Task: estimate the r2SCAN+D3(BJ) result for indium substituting for tin (next to 6 S) in monoclinic ordered SnS1.2Se0.8 (Cm) (1/10 substitution) (remark: doubtful).
Answer: lattice constant c 14.32 Å

Task: estimate the r2SCAN meta-GGA result for palladium substituting for nickel in tetragonal LaNiN (P42/mmc) (12.5% Pd-doped).
Answer: lattice constant c 7.200 Å, mean distance from the doped site to its 2 nearest neighbours 1.999 Å and change in volume per atom 1.524 %

Task: estimate the r2SCAN meta-GGA result for I substituting for Te (6-fold site) in Rb2SnTe5 (Fmmm) (1 in 20).
Answer: lattice constant c 16.04 Å, mean distance from the doped site to its 2 nearest neighbours 3.346 Å and change in volume per atom 1.485 %

Task: estimate the r2SCAN meta-GGA result for orthorhombic Tl2HgSe2 (Pbam) (remark: doubtful: two programs disagree under PBEsol).
Answer: lattice constant c 4.240 Å

Q: What does r2SCAN meta-GGA give for Cd substituting for Au in FrKAu4P2 (I-4m2) (1 in 16)?
A: The lattice constant c is 14.21 Å, the mean distance from the doped site to its 2 nearest neighbours is 2.452 Å and the change in volume per atom is 0.504 %.

Task: estimate the HSE06 hybrid DFT result for zirconium substituting for molybdenum in tetragonal barium molybdate(VI) (1/4 substitution).
Answer: lattice constant c 12.70 Å, mean distance from the doped site to its 4 nearest neighbours 1.992 Å and change in volume per atom 2.697 %

Task: estimate the r2SCAN meta-GGA result for α-germanium(II) telluride (remark: doubtful: the k-mesh, or the interpolation on it, may be too coarse).
Answer: lattice constant c 11.20 Å
As measured, it has a = 4.16, c = 10.677 Å (powder XRD).

Q: What does r2SCAN meta-GGA give for rhombohedral CaSnN2 (R-3m) (remark: doubtful: two programs disagree under PBEsol)?
A: The lattice constant c is 16.58 Å.

Task: estimate the r2SCAN meta-GGA result for HfZrSe3 (R-3) (remark: doubtful).
Answer: lattice constant c 19.15 Å

Task: estimate the r2SCAN meta-GGA result for phosphorus substituting for oxygen in hexagonal ruthenium(VI) oxide (P6322) (1/18 substitution).
Answer: lattice constant c 4.357 Å, mean distance from the doped site to its 2 nearest neighbours 1.588 Å and change in volume per atom 4.169 %

Q: What does r2SCAN+D3(BJ) give for O1-nickel(IV) oxide (P-3m1) (remark: doubtful)?
A: The lattice constant c is 4.399 Å.

Q: What does DFT (PBEsol) give for triclinic Ba4RhAs (P-1) (remark: doubtful)?
A: The lattice constant c is 8.055 Å.